| Compound | Space group | System | Method | Remark | Result | observed |
|---|---|---|---|---|---|---|
| zinc-blende CdSe | F-43m, no. 216 | - | AM05 | - | volume 29 Å^3/atom | CdSe (P63mc): volume = 28.05 Å³/atom (diffraction) |
| hexagonal WMoS2Se2 | P-6m2, no. 187 | - | optB88-vdW | without LO-TO splitting | top zone-centre optical mode 410 cm-1 | - |
| orthorhombic AgCu2AsS4 | Pmn2_1, no. 31 | - | MACE-MPA-0 (machine-learned potential) | - | E_form -0.2 eV/atom | - |
| Ga2I3Br | C2 | - | rVV10 | - | density 4.275 g/cm3; average nearest-neighbor distance ⟨d_NN⟩ 2.562 Å; length of lattice vector a 10.53 Å; b-axis lattice constant 8.416 Å; length of lattice vector c 5.340 Å; interaxial angle β in the conventional cell 99.77 degrees | - |
| LaCuS2 | P3m1 | +0.75% shear strain between [0001] and [1-100] | PBEsol | without LO-TO splitting | top zone-centre optical mode 326 cm-1 | - |
| orthorhombic MgRuIn | Pmmm, no. 47 | - | r2SCAN-L | - | theoretical band gap E_g 0.0 eV | - |
| rhombohedral AuInSn | R-3m, no. 166 | - | r2SCAN | without LO-TO splitting | top zone-centre optical mode 126 cm-1 | - |
| vacancy-ordered double perovskite Rb2TiCl6 | - | - | MS-B86bl | - | volume 33 Å^3/atom | volume = 27.13 Å³/atom (diffraction) |
| trigonal ordered In0.5Ga0.5Te | P3m1, no. 156 | - | PET-OMat-S+D3(BJ) (machine-learned potential) | - | volume 32 Å^3/atom | - |
| tetragonal ordered Sn0.25Si0.75 | P-4m2, no. 115 | - | HSE06 | - | theoretical lowest direct bandgap 1.013 eV | - |
| stannite Cu2ZnSiTe4 | I-42m, no. 121 | +0.75% uniaxial strain along [110] | PBEsol | - | softest optical mode frequency at q = 0 (negative if unstable) 52.23 cm-1 | - |
| tetragonal HfCoPt2 | P4/mmm, no. 123 | - | PBEsol+SOC | - | electronic DOS in a window of about ±0.4 eV centered on the Fermi energy 0.639 states/eV per atom; largest single-site spin moment (m_max) 0.869 μ_B; highest atom-resolved orbital moment m_L in absolute value 0.020 μ_B | - |
| wulfenite (PbMoO4) | I4_1/a, no. 88 | - | PBEsol | - | volume 15 Å^3/atom | volume = 14.88 Å³/atom (diffraction) |
| orthorhombic Ga3SbN2 | Cmc2_1, no. 36 | - | PBEsol | - | volume 15 Å^3/atom | - |
| CaLuTeSe | R3m | - | r2SCAN | - | E_form -1.8 eV/atom | - |
| monoclinic AgNCO | P2_1/m, no. 11 | -4.5% uniaxial strain along [100] | rVV10 | without LO-TO splitting | top zone-centre optical mode 2162 cm-1 | unstrained AgNCO (P21/m): highest zone-centre phonon = 2152 cm⁻¹ (powder, FT-IR absorption) |